* Pt₂HgTe in P6̄m2, no. 187, element: Te: PET-OMAD, harmonic (on a structure that the potential relaxed and DFT didn't) frequency of the softest zone-centre optic mode with a machine-learning interatomic potential (negative when imaginary) 87 cm⁻¹, MLIP highest zone-center phonon frequency without the non-analytical correction 173 cm⁻¹, lowest cell-doubling zone-boundary phonon frequency (MLIP, imaginary modes shown as negative) 33 cm⁻¹, MLIP minimum phonon frequency ω_min (negative if imaginary, otherwise 0) 0 cm⁻¹, highest phonon frequency from a machine-learned interatomic potential 187 cm⁻¹, mean phonon frequency ⟨ω⟩ (MLIP) 101 cm⁻¹
* ScMg₆AlB₄ in P6̄m2, no. 187: r2SCAN, from the optical spectrum ħω_p (Drude) 5.50 eV
* α-B2O3 in P3121: DFT-HSE06 atomic volume 9.5 Å³/atom; vs experimental value: volume 9.05 Å³/atom (diffraction)
* Sr(OH)2 in P-3m1: the Bethe-Salpeter equation (on r2SCAN's bands) E_b^BSE (lowest singlet exciton) 0.978 eV, splitting between the lowest singlet and the lowest bright exciton 0.000 meV, E(first non-dark singlet) − E(S_1) 0.000 meV, first bright exciton's total oscillator strength 4.39 per nm³, oscillator strength f of the lowest-energy bright exciton, maximized over light polarization 6.6 per nm³, exciton singlet–triplet splitting 201.2 meV
* RbZn2AsTe in P4/mmm: HSE06 with spin-orbit coupling HSE06 spin splitting at the conduction band minimum 0.000 meV, HSE06+SOC band gap 1.45 eV, HSE06 spin splitting at the valence band maximum 0.000 meV, Rashba spin-orbit coupling parameter at the bottom of the conduction band in HSE06 0.00 eV Å, HSE06 Rashba coefficient α_R at the VBM 0.00 eV Å, E_g^dir − E_g (HSE06+SOC) 0.00 eV
* Li₂TiZn₃ in P4/mmm, no. 123: PBEsol with the coupling to phonons γ 10.45 mJ/(mol K²)
* alpha-GaGeTe: r2SCAN+D4 ΔE_f -0.28 eV per atom
* Ba₂PtTiO₆ in Fm3̄m, no. 225: DFT-r2SCAN ΔE_f -2.56 eV per atom
* GaAs: DFT-r2SCAN c-axis lattice thermal conductivity at 300 K from the Boltzmann transport equation with r2SCAN 44.24 W/(m·K); vs experimental value: thermal conductivity 48 W/(m K)
* Pb₂CdTeO₆ in R3̄, no. 148: DFT-r2SCAN electronic part of the relative permittivity at the r²SCAN level 5.25
* Na₂SiAs₂ in Ibam, no. 72: r2SCAN+rVV10 (remark: without LO-TO splitting) highest optical phonon frequency at Γ 429 cm⁻¹
* Cs2TeO3 in P321: an independent-particle absorption spectrum (r2SCAN, shifted to HSE06's gap) high-frequency dielectric constant ε_∞ in the independent-particle approximation 2.98, Abbe coefficient 30.5, spread in the absorption edge across light polarizations 0.08 eV, linear absorption coefficient at a wavelength of 240 nm 27.72 per μm, calculated absorption onset offset E_onset − E_g 0.16 eV
* K₂AuScI₆ in P4/mmm, no. 123: DD-RSH-CAM with spin-orbit coupling calculated DD-RSH-CAM E_g(min. direct) − E_g(fundamental) 0.89 eV
* BaNi2 in P21/m: DFT-r2SCAN ΔE_f 0.05 eV per atom
* WAl₅ in P6₃22, no. 182: DFT-r2SCAN magnetization M 0.00 μ_B/atom
* LaI2 in I4/mmm: DFT-r2SCAN electrical resistivity due to phonon scattering at 300 K in the direction of highest conductivity, calculated with r²SCAN 44.84 μΩ-cm
* ScPtZn in Cmcm: DFT-r2SCAN density 9.88 g/cc, energy above the convex hull of competing phases -71 meV/atom, cohesive energy 4.74 eV per atom, D(E_F) 0.44 per eV per atom
* DyCuS₂ in R3̄m, no. 166: DFT-r2SCAN atomic volume 25.3 Å³/atom; vs experimental value: DyCuS2 (Pnma): volume 20.95 Å³/atom (diffraction)
* LuIn₂ in Cmmm, no. 65: DFT-PBEsol electrical resistivity at 300 K 18.3 μΩ-cm
* Na₅LiSn₂ in I4̄2d, no. 122: r2SCAN, from the optical spectrum ħω_p (Drude) 2.96 eV
* BaB₅C in P4mm, no. 99: DFT-r2SCAN ΔE_f -0.30 eV per atom
* BaAlGeH in P3m1: r2SCAN+rVV10 density 4.65 g/cc, energy above the convex hull of competing phases -94 meV/atom, cohesive energy 3.75 eV per atom
* VO₂F in Cc, no. 9: DFT (LDA) ΔE_f -2.70 eV per atom
* LaOs₂Si₂ in I4/mmm, no. 139: DFT-PBEsol electrical resistivity at 300 K 17.3 μΩ-cm